Calculated properties

* ordered In₀.₅Ga₀.₅PN₂O (P1, #1): revPBE volume per atom 13.2 Å^3/atom
* ZnNiCo₃La (P6̄m2, #187): SCAN calculated energy gap 0.00 eV
* stannic sulfide(110) surface (I4̄2d, #122), slab thickness = 5.7 Å: DFT-PBE calculated energy gap 1.81 eV [lab value: bulk SnS2 (berndtite, P-3m1): band gap = 2.1 eV]
* AuSbTe₂ (R3m, #160): MACE-MPA-0 (machine-learned potential) C44 11.36 GPa, Poisson's ratio νH in the Hill approximation 0.271, aggregate compressional wave velocity VP 2.204 km s⁻¹, transverse sound velocity vt of the polycrystalline aggregate 1.234 km s⁻¹, Debye temperature from elastic constants 133.1 K
* orthorhombic platinum monosilicide(010) surface, slab thickness = 3.6 Å: PET-OMat-S (machine-learned potential) surface energy per unit area 1.07 J/m²
* alpha-tin(II) oxide (P4/nmm, #129), free-standing 2D crystal, 1L: r²SCAN+D3(BJ) calculated minimum direct energy gap 3.651 eV [lab value: bulk SnO (P4/nmm): smallest direct gap = 2.27 eV]
* zinc-blende InSb (F-43m), (110) surface, 13.9 Å film: DFT-HSE06 conduction band minimum below the vacuum level 3.79 eV [lab value: electron affinity = 4.59 eV (single crystal, (110) face, photoelectric threshold minus gap)]
* CoNiAl2 (P2/m): DFT-PBEsol density of electronic states g(E) within roughly 0.4 eV on either side of the Fermi level 0.736 states/eV per atom, near-EF spin polarization -26.84 %, largest local magnetic moment (spin contribution) 0.596 μ_B
* Zn₃Mg₄O₇(001) surface (C2/m, #12), slab thickness = 13.4 Å: r²SCAN+D3(BJ)-ATM conduction band minimum below the vacuum level 3.25 eV
* Sb₂Se₂Te (R3̄m, #166), free-standing 2D crystal, 2L: PBE+D3(BJ) calculated energy gap 0.44 eV
* Cd4SSe2Te (P3m1), Hg substituting for Cd (next to 1 S and 3 Se), 1 in 16: DFT-PBEsol a-axis lattice constant 4.333 Å, unit-cell edge length c 14.19 Å, mean distance between the dopant and its 4 nearest neighbours 2.638 Å, relative change in volume per atom 0.213 %
* CuAu-ordered InGaP2 (P-4m2), Mg substituting for In, 1 in 8: DFT-PBE a-axis lattice constant 4.020 Å, unit-cell edge length c 5.776 Å, mean distance between the dopant and its 4 nearest neighbours 2.509 Å, relative change in volume per atom -0.561 %
* ordered GaTe₀.₂₅Se₀.₂₅S₀.₅ (P3m1, #156): PBE+D3(BJ) a-axis lattice constant 3.776 Å, unit-cell edge length c 15.83 Å
* CSi₅ (P3m1, #156), neutral missing silicon atom (V_Si) (site 5 of 5), 24-atom supercell, Si-rich conditions: SCAN (remark: doubtful: it includes the strain energy of another functional's geometry) E_f 2.91 eV
* ordered CdS₀.₅Se₀.₅(112̄0) surface (R3m, #160), slab thickness = 8.6 Å: PET-MAD-S 1.6 (machine-learned potential) surface energy per unit area 0.39 J/m²
* AuBe (P213), neutral Au vacancy, 32-atom cell, Be-rich: DFT-r2SCAN (remark: doubtful) E_f 1.12 eV
* ordered Na₀.₅Li₀.₅NbO₃ (R3, #146), neutral lithium self-interstitial (Liᵢ), 40-site supercell, all Δμ = 0 relative to the elemental phases: SevenNet-l3i5+D3(BJ) (machine-learned potential) E_f -1.64 eV
* GaAl2As3 (I-4m2), (100) surface, 8.1 Å film: revPBE conduction band minimum below the vacuum level 3.84 eV
* Ca3Ag3PAs2 (P3), neutral As-on-Ag antisite, 27-atom cell, from the pure elements: PBE+D3 (remark: doubtful: it includes the strain energy of another functional's geometry) E_f 1.70 eV
* Pb3Ge2Si (P3m1): DFT-PBE density of electronic states g(E) within roughly 0.2 eV on either side of the Fermi level 0.156 states/eV per atom
* In2Ga2Se3Te (R3m), neutral Ga interstitial, 32-atom cell: r²SCAN+rVV10 calculated largest Eg near the Fermi energy 0.542 eV, calculated ε(lowest unoccupied) − ε(highest occupied) 0.000 eV
* Zn₂MgO₃ (P31m, #157): HSEsol calculated largest Eg near the Fermi energy 3.136 eV, calculated ε(lowest unoccupied) − ε(highest occupied) 3.136 eV [lab value: Zn2MgO3 (alloy, P63mc): band gap = 3.99 eV (film, optical transmission)]
* α-trisilicon tetranitride, aluminum-on-silicon substitution (Al_Si) (site 2 of 2), 1-in-12 replacement: DFT-PBE (remark: doubtful) net spin magnetization integrated over the cell 0.486 μ_B, largest local magnetic moment (spin contribution) 0.060 μ_B
* GaAl4P3As2 (Cm): DFT-PBEsol a-axis lattice constant 6.799 Å, length of lattice vector b 3.925 Å, unit-cell edge length c 16.18 Å